Computed values

[PET-MAD-S 1.6 (machine-learned potential)] cubic TiS2 in Fd-3m, +1.12% shear strain between [001] and [110]: elastic strain energy = 0.324 meV per atom, τ = 0.463 GPa
[HSE06] NaCrSe2 in R-3m: magnetization M = 0.75 μB/atom; vs expt.: saturation moment per atom 0.75 μB (single crystal, in a saturating field, 2 K, SQUID magnetometry)
[HSE06] CsZn2I5 in C2, monoclinic: calculated band gap = 4.19 eV
[vdW-DF3-opt2] HfTaZr in Imma, orthorhombic: density of states within about 0.2 eV of the Fermi energy = 2.128 states/eV per atom
[PBEsol] Y2MoO6 in Aea2, orthorhombic, constrained to the Bi2MoO6 lattice (remark: doubtful): electron effective mass = 4.48 m_e
[mBEEF] SrPb3 in Pm-3m, cubic (remark: doubtful): density of states within about 0.2 eV of the Fermi energy = 0.481 states/eV per atom, mean Fermi speed = 4.735 10⁵ m/s
[MACE-MPA-0 (machine-learned potential)] In3Y3RhCuZn in P-62c: volume per atom = 21.7 Å^3/atom
[PET-MAD-S 1.6+D3(BJ) (machine-learned potential)] C28H30O2S2 in P-1, triclinic, P = 2 GPa (remark: without LO-TO splitting): highest optical phonon frequency at Γ = 3199 cm-1